Relaxed structures from a DFT study of Ag on B's site in BAs (F-43m)

They can include metastable forms and reference structures, such as a clean host or a free molecule. Learned potentials proposed many of the starting structures, and made any amorphous part.

A periodic cell (AgAs27B26, charge -1, net moment 1 μB), relaxed in DD-RSH-CAM with forces of up to 0.20 eV/Å left:
54
Lattice="-7.1767 0 7.1767 0 7.1767 7.1767 -7.1767 7.1767 0" pbc="T T T"
B -4.783 2.395 2.389
B -7.171 4.768 2.426
B -9.583 7.183 2.426
B -4.759 7.186 2.427
As -3.583 3.596 3.583
As -5.976 5.989 3.591
As -8.367 8.379 3.591
B -9.567 4.788 4.79
B -4.777 4.792 4.797
B -7.171 7.184 4.796
B -9.565 9.577 4.798
As -5.985 3.589 5.976
As -8.371 5.985 5.979
As -3.573 5.999 5.978
As -10.77 8.369 5.977
As -5.972 8.383 5.98
As -8.357 10.779 5.977
B -4.774 2.408 7.181
B -7.172 4.791 7.183
B -9.567 7.183 7.183
B -4.776 7.186 7.183
B -7.171 9.577 7.183
B -9.568 11.96 7.181
As -8.367 3.585 8.363
As -10.775 5.988 8.362
As -5.975 5.989 8.371
As -8.368 8.379 8.371
As -3.568 8.38 8.363
As -10.759 10.773 8.368
As -5.976 10.783 8.363
As -13.037 8.503 8.547
As -8.481 13.043 8.546
B -9.56 4.798 9.566
B -4.782 4.794 9.576
B -7.171 7.184 9.573
B -14.348 9.6 9.603
B -9.561 9.574 9.575
As -8.364 5.991 10.769
As -10.761 8.367 10.763
As -5.978 8.378 10.769
As -13.167 10.771 10.762
As -8.353 10.774 10.762
As -10.758 13.179 10.762
B -9.595 7.208 11.926
B -7.194 9.61 11.928
B -14.325 11.935 11.928
B -11.925 14.336 11.926
B -11.953 9.58 11.966
As -8.537 8.559 12.99
As -12.982 12.985 12.99
As -10.759 10.772 13.174
Ag -7.17 7.186 14.276
B -9.586 9.603 14.333
B -11.933 11.941 14.333

A periodic cell (AgAs27B26, charge -2), relaxed in DD-RSH-CAM with forces of up to 0.22 eV/Å left:
54
Lattice="-7.1767 0 7.1767 0 7.1767 7.1767 -7.1767 7.1767 0" pbc="T T T"
As -3.587 3.589 3.581
As -5.985 5.986 3.57
As -8.367 8.369 3.571
B -9.57 4.783 4.794
B -4.788 4.791 4.79
B -7.176 7.178 4.788
B -9.564 9.564 4.791
B -4.782 9.573 4.794
As -5.98 3.578 5.98
As -8.372 5.982 5.982
As -3.573 5.982 5.98
As -10.779 8.373 5.98
As -5.98 8.373 5.982
As -8.372 10.778 5.98
B -7.174 4.782 7.183
B -9.573 7.18 7.183
B -4.778 7.176 7.183
B -11.93 9.605 7.21
B -7.178 9.574 7.184
B -9.6 11.925 7.21
As -8.365 3.573 8.367
As -10.784 5.988 8.367
As -5.978 5.981 8.374
As -8.373 8.374 8.374
As -3.568 8.368 8.368
As -10.765 10.765 8.354
As -5.986 10.784 8.367
As -13.029 8.506 8.507
As -8.501 13.024 8.509
B -9.561 4.793 9.565
B -11.94 7.2 9.601
B -7.176 7.178 9.579
B -14.331 9.591 9.599
B -9.569 9.571 9.582
B -4.791 9.563 9.565
B -7.197 11.94 9.598
B -11.959 11.962 9.582
B -9.589 14.332 9.602
As -8.369 5.984 10.779
As -10.766 8.355 10.765
As -5.982 8.371 10.78
As -13.176 10.766 10.765
As -8.352 10.767 10.766
As -10.762 13.178 10.766
B -9.598 7.212 11.938
B -7.206 9.601 11.942
B -14.322 11.931 11.942
B -11.931 14.321 11.938
As -8.529 8.536 13.002
As -13.001 12.998 13.004
As -10.764 10.766 13.177
Ag -7.18 7.177 14.296
B -9.586 9.592 14.334
B -11.942 11.941 14.333

A periodic cell (AgAs27B26, net moment 2 μB), relaxed in DD-RSH-CAM with forces of up to 0.24 eV/Å left:
54
Lattice="-7.1767 0 7.1767 0 7.1767 7.1767 -7.1767 7.1767 0" pbc="T T T"
B -2.432 2.436 0.009
B -4.744 4.743 0.009
B -2.411 0.011 2.412
B -4.79 2.386 2.407
B -0.007 2.416 2.413
B -7.168 4.763 2.413
B -2.385 4.792 2.407
B -4.765 7.168 2.412
As -3.588 3.589 3.588
As -5.984 5.985 3.585
As -8.368 8.37 3.585
B -7.193 2.426 4.767
B -9.567 4.786 4.792
B -4.786 4.788 4.789
B -11.932 7.164 4.767
B -7.176 7.178 4.789
B -9.566 9.568 4.789
B -4.785 9.569 4.792
As -5.989 3.595 5.977
As -8.372 5.983 5.979
As -3.591 5.99 5.977
As -10.761 8.366 5.977
As -5.98 8.372 5.979
As -8.363 10.76 5.977
B -4.761 2.42 7.163
B -7.177 4.79 7.184
B -2.415 4.759 7.163
B -9.566 7.176 7.184
B -4.786 7.179 7.184
B -7.175 9.565 7.185
As -8.374 3.594 8.369
As -10.762 5.978 8.369
As -5.983 5.986 8.373
As -8.37 8.37 8.373
As -3.59 8.377 8.369
As -10.764 10.766 8.371
As -5.978 10.761 8.369
As -13.009 8.528 8.533
As -8.52 13.004 8.533
B -4.788 4.789 9.572
B -7.176 7.178 9.58
B -9.564 9.567 9.572
As -8.363 5.988 10.78
As -10.767 8.37 10.762
As -5.989 8.367 10.78
As -13.162 10.762 10.761
As -8.366 10.77 10.761
As -10.762 13.162 10.762
B -9.597 7.192 11.944
B -14.336 11.929 11.943
As -8.575 8.586 13.012
As -12.953 12.946 13.012
As -10.764 10.766 13.166
Ag -7.176 7.178 14.259

A periodic cell (AgAs27B26), relaxed in DD-RSH-CAM:
54
Lattice="-7.1767 0 7.1767 0 7.1767 7.1767 -7.1767 7.1767 0" pbc="T T T"
B -0.015 2.418 2.429
B -7.161 4.761 2.429
B -9.582 7.191 2.425
B -4.77 7.165 2.425
As -3.588 3.589 3.588
As -5.977 5.978 3.611
As -8.375 8.378 3.611
B -9.571 4.782 4.788
B -4.776 4.779 4.806
B -7.176 7.178 4.8
B -9.576 9.576 4.806
As -5.999 3.585 5.976
As -8.377 5.979 5.982
As -3.579 6 5.978
As -10.773 8.355 5.978
As -5.975 8.376 5.982
As -8.353 10.77 5.976
B -4.81 2.372 7.153
B -7.179 4.786 7.183
B -2.366 4.807 7.153
B -9.572 7.174 7.184
B -4.78 7.181 7.184
B -7.173 9.569 7.183
As -8.375 3.585 8.363
As -10.777 5.979 8.362
As -5.98 5.984 8.368
As -8.372 8.371 8.368
As -3.575 8.377 8.362
As -10.764 10.766 8.388
As -5.977 10.771 8.363
As -13.052 8.494 8.581
As -8.477 13.038 8.581
B -9.568 4.79 9.569
B -4.79 4.792 9.57
B -7.176 7.178 9.568
B -9.562 9.563 9.57
B -4.784 9.566 9.569
As -8.369 5.985 10.763
As -10.762 8.367 10.766
As -5.983 8.371 10.763
As -13.165 10.769 10.765
As -8.363 10.764 10.765
As -10.767 13.166 10.766
B -9.596 7.194 11.921
B -7.194 9.602 11.919
B -14.335 11.93 11.919
B -11.932 14.338 11.921
B -11.957 9.574 11.965
As -8.537 8.554 12.999
As -12.992 12.978 12.999
As -10.764 10.766 13.175
Ag -7.176 7.178 14.288
B -9.592 9.6 14.334
B -11.936 11.932 14.334

A periodic cell (AgAs27B26, charge +2, net moment 2 μB), relaxed in DD-RSH-CAM:
54
Lattice="-7.1767 0 7.1767 0 7.1767 7.1767 -7.1767 7.1767 0" pbc="T T T"
B -2.415 2.419 0.007
B -4.76 4.757 0.006
B -2.414 0.029 2.413
B -4.78 2.395 2.39
B -0.023 2.418 2.414
B -7.152 4.758 2.414
B -2.395 4.781 2.39
B -4.761 7.147 2.413
As -3.587 3.588 3.583
As -5.984 5.982 3.602
As -8.368 8.37 3.602
B -4.766 0.026 4.756
B -7.152 2.412 4.756
B -2.394 2.395 4.784
B -9.569 4.782 4.793
B -4.781 4.781 4.784
B -0.023 4.764 4.756
B -7.176 7.176 4.789
B -2.409 7.15 4.756
B -4.783 9.571 4.793
As -5.989 3.602 5.976
As -8.371 5.982 5.978
As -3.601 5.989 5.976
As -10.75 8.363 5.976
As -5.981 8.37 5.978
As -8.363 10.75 5.976
B -4.781 2.396 7.13
B -2.394 4.78 7.13
B -7.178 4.79 7.177
B -9.566 7.172 7.176
B -4.786 7.18 7.176
B -7.173 9.563 7.177
As -8.371 3.598 8.361
As -10.757 5.979 8.36
As -5.984 5.986 8.361
As -8.368 8.366 8.361
As -3.595 8.374 8.36
As -10.764 10.765 8.4
As -5.981 10.755 8.361
As -12.99 8.543 8.573
As -8.538 12.986 8.573
B -4.797 4.796 9.566
B -7.176 7.176 9.561
B -9.555 9.556 9.567
As -8.368 5.982 10.744
As -5.983 8.37 10.744
As -10.759 8.38 10.769
As -13.152 10.77 10.77
As -8.376 10.759 10.77
As -10.769 13.149 10.769
As -8.569 8.576 12.966
As -12.96 12.954 12.966
As -10.764 10.764 13.168
Ag -7.176 7.176 14.316

A periodic cell (AgAs27B26, charge +2), relaxed in DD-RSH-CAM:
54
Lattice="-7.1767 0 7.1767 0 7.1767 7.1767 -7.1767 7.1767 0" pbc="T T T"
B -2.431 2.433 0.02
B -4.744 4.743 0.02
B -2.403 0.031 2.385
B -4.789 2.386 2.409
B -0.024 2.409 2.389
B -7.151 4.767 2.389
B -2.386 4.79 2.409
B -4.773 7.145 2.385
As -3.587 3.588 3.584
As -5.987 5.987 3.588
As -8.365 8.366 3.588
B -4.771 0.014 4.773
B -7.175 2.413 4.767
B -2.389 2.391 4.775
B -9.565 4.786 4.786
B -4.786 4.785 4.775
B -7.176 7.176 4.781
B -2.404 7.162 4.773
B -4.787 9.566 4.786
B -7.177 11.939 4.767
As -5.993 3.608 5.971
As -8.37 5.984 5.973
As -3.605 5.991 5.973
As -10.746 8.361 5.973
As -5.982 8.369 5.973
As -8.359 10.744 5.971
B -4.774 2.405 7.118
B -2.401 4.771 7.118
B -7.179 4.794 7.176
B -9.561 7.173 7.177
B -4.791 7.18 7.177
B -7.173 9.559 7.176
As -8.376 3.609 8.363
As -10.745 5.974 8.363
As -5.985 5.987 8.363
As -8.366 8.365 8.363
As -3.606 8.379 8.363
As -5.976 10.744 8.363
As -10.764 10.765 8.392
As -12.975 8.56 8.559
As -8.553 12.969 8.559
B -4.795 4.793 9.559
B -7.176 7.176 9.568
B -9.557 9.56 9.559
As -8.358 5.988 10.767
As -10.754 8.385 10.769
As -5.994 8.365 10.767
As -13.15 10.767 10.764
As -8.379 10.763 10.764
As -10.774 13.144 10.769
As -8.58 8.594 13.023
As -12.948 12.936 13.023
As -10.764 10.765 13.157
Ag -7.176 7.176 14.305
